First-principles data

formula  symmetry  case  theory  result  lab value
CoGeSe  P2<sub>1</sub>/c  -  r²SCAN+rVV10  formation energy -0.28 eV/atom  -
Ti<sub>12</sub>GeW<sub>2</sub>O<sub>32</sub>  C2  -  r²SCAN with spin-orbit coupling  spin splitting at the valence edge in r2SCAN 0.000 meV; linear coefficient of the valence edge's spin splitting in r2SCAN 0.00 eV Å; share of Rashba's pattern in the valence edge's spins in r2SCAN 0.00 %; spin splitting at the conduction edge in r2SCAN 7 meV; linear coefficient of the conduction edge's spin splitting in r2SCAN 0.21 eV Å  -
Ca<sub>8</sub>Sb<sub>4</sub>H<sub>2</sub>IBr  I422  -  r²SCAN  magnetic moment 0.00 μB/atom  -
AlCl₂ (aluminum dichloride)  Pnna  -  r²SCAN+rVV10  volume 27.4 Å³/atom  -
Ac2S3  I-42d  -  HSE06  calculated band gap 3.15 eV  -
InAlSe<sub>2</sub> (indium aluminum selenide)  C2/c  (110) facet  r²SCAN+rVV10  work function 4.53 eV  -
Sn5Te6  R-3m  -  r²SCAN+rVV10  bulk modulus 37 GPa  -
Cd7SnP16  P1  -  r²SCANh  calculated band gap 1.27 eV  -
Sn<sub>2</sub>Zn<sub>2</sub>Ir<sub>12</sub>Sc<sub>4</sub>Cs  I4/mmm  -  r²SCAN  shear modulus 56 GPa; Young's modulus 139 GPa  -
Hf<sub>6</sub>CsO<sub>2</sub>N<sub>7</sub>  C2/m  -  r²SCAN+rVV10  density 8.21 g/cm³; energy above competing phases 53 meV/atom; cohesive energy 7.15 eV/atom  -
scheelite-type calcium molybdenum oxide  -  -  HSE06  calculated least direct gap 4.88 eV  band gap = 3.87 eV (powder, optical band gap)
Mg<sub>2</sub>SeS  P4/mmm  -  HSE06  calculated band gap 3.10 eV  -
Al<sub>3</sub>MgCu<sub>2</sub>PS<sub>5</sub>  P-4  -  the study of doping limits (r²SCAN, against HSE06's band edges)  p-type doping limit above the valence-band top 1.10 eV; n-type doping limit below the conduction-band bottom 1.07 eV; lower doping limit 1.07 eV  -
YSn2O3Cl  P4/nmm  -  r²SCAN  shear modulus 33 GPa; Young's modulus 79 GPa  -
intermetallic Mn<sub>4</sub>Pt<sub>5</sub>  I4/mmm  -  LDA  largest atomic moment 2.98 μB; magnetisation 0.00 T; size of the spin polarisation at Fermi level 0.00 %; lead of parallel spins over the best other order -271 meV per magnetic atom  -
intermetallic Zr<sub>6</sub>RuSn<sub>2</sub>  P-62m  -  r²SCAN  volume 21.9 Å³/atom  -